Simulation summary

Formula	Symmetry	Theory	Remark	Result	observed
SrCu2O2	I41/amd	DD-r²SCANH with spin-orbit coupling	-	calculated VBM–CBM gap 3.53 eV	band gap 3.3 eV
PaS	Fm-3m	r²SCAN	-	enthalpy of formation -1.73 eV/atom	-
ThOs2Ge2	I4/mmm	linear response in r²SCAN	-	electron-phonon coupling strength 0.39	-
CaLu₂S₄	C2/m	HSE06	-	calculated smallest direct gap 3.22 eV	-
SrPtP	P2₁3	r²SCAN	-	spin polarization of the current (negative for minority spin) 0.0 %; min. plasma freq. over all directions 1.38 eV; largest plasma energy ħω_p along any direction 1.38 eV; ρλ product 77.2 10⁻¹⁶ Ω m²; ρλ figure of merit along the optimum axis 77.2 10⁻¹⁶ Ω m²; product of bulk resistivity and mean free path along the least favourable axis 77.2 10⁻¹⁶ Ω m²	-
TiAlSi	Cmcm	PBEsol, quasi-harmonic to first order	-	direction-averaged linear CTE at 300 K from PBEsol 10.3 10⁻⁶/K; average linear thermal expansion coefficient from 300 to 1000 K calculated with PBEsol 11.5 10⁻⁶/K; mode-averaged Grüneisen parameter at 300 K calculated with the PBEsol functional 1.55; thermal pressure coefficient αK_T at 300 K (PBEsol) 3.82 MPa/K	-
WSi₂N₄	R3m	r²SCAN	-	electron DOS mass 1.98 m_0; electron effective mass in the lightest direction 0.34 m_0; splitting between the lowest and next conduction bands at the conduction band minimum 2.81 eV; hole density-of-states effective mass 1.06 m_0; effective hole mass mh* along the direction of smallest mass 0.92 m_0; largest principal effective mass of holes 1.65 m_0	-
CaCr₂As₂	I4/mmm	r²SCAN	-	volume per atom 19.4 Å³ per atom	-
Pd3AgH	Pm-3m	r²SCAN	-	net spin moment 0.00 μB/atom	-
Sm4O4S3	Amm2	r²SCAN	-	high-frequency relative permittivity 5.48; lowest zone-centre optical mode frequency 85 1/cm; top of the phonon spectrum at Γ with the LO–TO correction applied 549 1/cm; average frequency ω_avg of the polar lattice vibrations 148 1/cm	-
CaTeBrF	P4/nmm	r²SCAN+rVV10	-	enthalpy of formation -2.45 eV/atom	-
RbCd₂As₂H	I4mm	r²SCAN	-	volume per atom 25.1 Å³ per atom	-
inverse perovskite LiSrH₃	Pm-3m	BSE on r²SCAN	-	lithium K-edge XANES linear dichroic signal 0.000 Mb; BSE core-exciton binding energy of the first Li K-edge peak -0.5 eV	-
Li₂ZrF₆	P2₁/c	r²SCAN	-	volume per atom 10.6 Å³ per atom	volume 10.71 Å³/atom (293 K, diffraction)
Ba4Mg21Te5	P321	r²SCAN+rVV10	-	crystal density 3.25 g/cc; energy relative to competing phases 88 meV atom⁻¹; E_coh 2.53 eV/atom; N(EF) 0.31 per eV per atom	-
KNbN₂	P4₁2₁2	r²SCAN	-	enthalpy of formation -1.00 eV/atom	-
YCuSn	P6₃mc	isotropic Eliashberg theory in PBEsol	-	superconducting critical temperature Tc from the isotropic Eliashberg equations 0.0 K	-
GaSnSbO₆	P312	HSE06	-	net spin moment 0.00 μB/atom	-
GeBrCl	Pnma	r²SCAN+rVV10	-	volume per atom 28.1 Å³ per atom	-
Ca₂Mg₂ZrN₄	R-3m	PBEsol	without LO-TO splitting	ω_max(Γ) 577 1/cm	-
Th₃PtCd₅	P-6	r²SCAN	-	volume per atom 24.9 Å³ per atom	-
K₂LiCuSi₄	Ama2	r²SCAN	-	net spin moment 0.00 μB/atom	-
TcCoAlSi	F-43m	isotropic Eliashberg theory in PBEsol	-	superconducting critical temperature Tc from the isotropic Eliashberg equations 0.0 K	-
ordered SnSe₀.₅S₀.₅	Pmc2₁	vdW-DF3-opt2	-	crystal density 5.60 g/cc; energy relative to competing phases 6 meV atom⁻¹	-